Computed values

Formula, Symmetry, Case, Functional, Remark, Result, observed
LaMnSi2, Cmcm, +1.2% biaxial strain in the (100) plane, RPBE, -, N(E) within ~0.2 eV of EF 0.386 states/eV per atom; spin polarization around the Fermi energy -14.55 %; maximum atom-resolved spin moment 1.963 μ_B, "LaMnSi2 (Cmcm): ordered moment 2.07 μB (for Mn, give or take 0.19, at 2 K, by neutron diffraction, on a powder)"
CaTiAsI, Pmm2, -, PET-OMat-S (machine-learned potential), doubtful: it relaxed to a cell whose proportions differ from the given one's by over 8%, cell volume per atom 33.8 Å3/atom, -
In2AlN3, Cmc21, -1.6% biaxial strain in the (100) plane, PBE, -, average electron effective mass 0.13 m₀, -
ordered Zn3Sn0.5Ge0.5, "Pmm2, orthorhombic", -, PBEsol, -, crystallographic density Dx 7.169 g/cm3; mean NN distance 2.617 Å; unit-cell edge length a 5.057 Å; b 6.028 Å; unit-cell edge length c 4.434 Å; average Zn-site bond length (12 nearest neighbors) 2.901 Å, -
KLi3GeO4, "P-1, triclinic", -1% biaxial strain in the (001) plane, PBEsol, -, strain-induced change in total energy 1.199 meV per atom; average of the two in-plane principal stresses (tension taken as positive) -1.342 GPa, -
In3Ga2Sb3As2, Imm2, -, PBE, -, ΔHf -0.16 eV per atom, -
W2MoN3, "Immm, orthorhombic", -, PBE, -, N(E) within ~0.2 eV of EF 0.614 states/eV per atom, -
ordered GaTe0.25Se0.25S0.5, "R3m, rhombohedral", -, PBE+D3(BJ), -, cell volume per atom 24.0 Å3/atom, -